Formula  Symmetry  Case  Functional  Result  experiment
Zr48Si15Bi  P1, no. 1  -  DFT (r2SCAN)  density 6.22 g/cm³; energy above competing phases 29 meV/atom; cohesive energy 5.97 eV/atom; states at Fermi level 0.99 per eV per atom  -
Bi2Ge2Se5  P-3m1, no. 164  -  DFT (r2SCAN)  bulk modulus 28 GPa  -
CaPt2Zn4  P42/mnm, no. 136  -  DFT (r2SCAN)  bulk modulus 104 GPa  -
BiCu6Se6  Pnma, no. 62  -  DFT (r2SCAN)  magnetic moment 0.00 μB per atom  -
KCuZrS3  Cmcm, no. 63  -  DD-r²SCANH with spin-orbit coupling  theoretical band gap 1.65 eV  optical gap 1.4 eV (at an unstated temperature, by diffuse reflectance, on a powder)
LiSb3O8  P21/c, no. 14  -  DFT (r2SCAN)  formation energy -1.66 eV per atom  -
ScInTe3  P3m1, no. 156  -  hybrid DFT (HSE06)  theoretical band gap 1.19 eV  -
InGa2N3(110) slab  Cmc21, no. 36  slab: large  the study of adsorption in HSE06+D4 (starting from r²SCAN's structures)  adsorption energy of CO by HSE06+D4 -1.09 eV  -